DFT results

Within PBE+D3(BJ), GaSSeTl (P3m1, no. 156) is found to have an elastic constant C44 of 11.26 GPa and a Poisson's ratio (Hill average) of 0.266.
A two-dimensional crystal of 1T-titanium(IV) selenide (1 monolayer) was studied in r2SCAN+D3(BJ), where its mean distance to the nearest neighbour equals 2.550 Å, its height between the outermost atoms equals 3.051 Å and its lattice constant a equals 3.540 Å.
A neutral O vacancy (next to 1 Nb and 1 Ta) in TaNbO5 (Pmc21) (28-atom cell, from the pure elements) was studied in LDA, where its defect formation energy equals 6.20 eV.
Within PET-MAD-S 1.6 (machine-learned potential), Al3Zn2 (Immm, no. 71) is found to have a shear modulus (Hill average) of 29.50 GPa and a Young's modulus (Hill average) of 77.18 GPa.
Within PBE, the neutral point defect Li_{i} in body-centered tetragonal zinc(II) oxide (relative to the pure elements, supercell of 32 atoms) (remark: doubtful: it includes the strain energy of another functional's geometry) is found to have a defect formation energy of -0.46 eV.
Within PBE, rock-salt zirconium mononitride (Fm-3m, no. 225) is found to have a volume of 12.2 Å³ per atom. In experiments on it, the volume is 11.99 Å³/atom (diffraction).
The neutral point defect La_{Al} in AlCrLa2O6 (R-3, no. 148) (40-atom host supercell) was studied in PBE, where its mean outward shift of the defect site's first shell of neighbours equals 0.273 Å and its largest shift of a host atom equals 0.406 Å.
Within PET-OMat-S (machine-learned potential), AlCdSi2Sr (P3m1, no. 156) is found to have a shear modulus (Hill average) of 16.26 GPa, a Young's modulus (Hill average) of 43.60 GPa, an elastic constant C11 of 70.61 GPa, an elastic constant C12 of 31.34 GPa, an elastic constant C13 of 37.00 GPa and an elastic constant C33 of 58.29 GPa.
Within PBE, the (111) surface of germanium (Ge) (H-passivated thin film, t = 16.6 Å) is found to have an ionization potential of 4.43 eV.
Within AM05, a (100)-oriented Ge2LaNi2 surface (I4/mmm, no. 139) (film thickness 6.2 Å) is found to have a work function of 3.49 eV.
a (11-20)-oriented CGe5Si2 surface (P3m1, no. 156) (film thickness 3.8 Å) was studied in r2SCAN, where its ionization potential equals 5.15 eV.
Within r2SCAN, the neutral point defect V_{H} in cubic perovskite barium lithium hydride (relative to the pure elements, supercell of 40 atoms) (remark: doubtful: it includes the strain energy of another functional's geometry) is found to have a defect formation energy of 1.37 eV.
a (010)-oriented AlAs2Ga4InP4 surface (Cm, no. 8) (film thickness 17.8 Å) was studied in PBEsol, where its electron affinity equals 4.45 eV.
Within PBEsol, a (110)-oriented LiN3Si2 surface (Cmc21, no. 36) (film thickness 9.2 Å) is found to have an electron affinity of 1.92 eV.
Within MACE-MPA-0+D3(BJ) (machine-learned potential), Hf2O9Pb3Zr (Amm2, no. 38) is found to have a volume of 14.6 Å³ per atom.
BaO6SnSrZr (Pmmm, no. 47) was studied in PBEsol (remark: doubtful), where its hole mass (harmonic mean over directions) equals 1.145 m_e.
a (100)-oriented ordered Cd0.2Zn0.8S surface (I-4m2, no. 119) (film thickness 5.9 Å) was studied in LDA, where its electron affinity equals 3.94 eV.
Within PET-OMat-S (machine-learned potential), AsSb3 (R-3m, no. 166) is found to have an energy of mixing from Sb and As in the R-3m structure of 9.461 meV/atom.
a (110)-oriented ordered Cd0.5Hg0.5S surface (Pmn21, no. 31) (film thickness 14.6 Å) was studied in HSE06@PBE, where its calculated smallest direct gap equals 1.695 eV.
Within SevenNet-0 (machine-learned potential), the neutral point defect V_{O} (site 1 of 4) in ordered Ge0.5Si0.5O2 (P21, no. 4) (relative to the pure elements, supercell of 24 atoms) is found to have a defect formation energy of 5.19 eV.
Within PBEsol, a (11-20)-oriented BiGa2InSb2 surface (P3m1, no. 156) (film thickness 4.5 Å) is found to have a calculated band gap of 0.87 eV.
The (11-20) surface of cadmium metaarsenate (CdAs2O6) (P-31m, no. 162) (film thickness 7.3 Å) was studied in PBEsol, where its surface energy equals 1.16 J/m².
InSbSe3 (R3m, no. 160) was studied in PET-OMAD-S+D3(BJ) (machine-learned potential), where its elastic constant C44 equals 21.55 GPa.
Within r2SCAN, a neutral Te interstitial in MgCd3Se2Te2 (Pm) (32-atom cell) is found to have a calculated widest gap near the Fermi level of 1.086 eV and a calculated gap between filled and empty levels of 1.086 eV.